According to GGA-PBEsol, VO2(R) has a volume of 9.6 Å³/atom. As measured, it has a volume of 9.77 Å³/atom (diffraction).
According to PET-MAD-S 1.6 (machine-learned potential), Cd1 Te1 has a volume of 35.2 Å³/atom. When it is measured, the volume is 34.01 Å³/atom (diffraction).
According to GGA-PBEsol, Al2 Ga1 In1 Se4 in #23 has a volume of 23.4 Å³/atom.
At the Tersoff (force field) level, Si shows a volume of 20.0 Å³/atom. Experimentally, it has a volume of 20.02 Å³/atom (298 K, diffraction).